Simulation summary

1. SnGe in P6_3mc, No. 186, under uniaxial strain of +2.4% in the [0001] direction: r²SCAN mean atomic volume 29.2 Å^3/atom
2. WMoSe4 in Pmmn, No. 59, under uniaxial strain of +1% in the [010] direction, other dimensions fixed: PBE+D3(BJ) strain energy per atom 0.383 meV/atom, longitudinal stress in uniaxial tension (+) or compression (−) 0.603 GPa
3. RuFeTe2Se2 in P2/m, No. 10: PBE (remark: doubtful) isotropic shear modulus μ (Hill approximation) 72.15 GPa, Young's modulus E in the Hill approximation 176.8 GPa, VRH Poisson's ratio 0.225, polycrystalline P-wave velocity 5.101 km/s, polycrystalline shear wave velocity 3.038 km/s, θD from elastic constants 367.8 K
4. Ag4AsH in R-3m: PET-MAD-S 1.6 (machine-learned potential) E_form 0.27 eV per atom
5. HfSnSe4, nanosheet, uniaxial strain εxx = +2%, x ∥ shortest lattice vector: PBE work function φ 5.96 eV
6. Li2SbNbO6 in R-3, No. 148: LAK (remark: doubtful: it includes the strain energy of another functional's geometry) E_form -2.35 eV per atom
7. Li3Al in I4/mmm, No. 139: PBEsol lowest q = 0 optical phonon frequency ν_opt (minus sign if imaginary) 187.6 cm⁻¹
8. Se in P3121, -1.5% biaxial strain in the (0001) plane: PBE+D3(BJ) mean atomic volume 24.0 Å^3/atom; vs measured: unstrained Se (P3121): volume = 26.10 Å³/atom (diffraction)
9. Al4P2AsSb in Cm: WC computed energy gap 0.78 eV
10. InTe in I4/mcm, No. 140: PBE (remark: without LO-TO splitting) highest optical phonon frequency at Γ 175 cm⁻¹
11. B20 CoSi in P2_13, No. 198: PBE mean atomic volume 10.9 Å^3/atom
12. Pb3Si3N8 in Pm, No. 6: PET-MAD-S 1.6 (machine-learned potential) E_form 0.04 eV per atom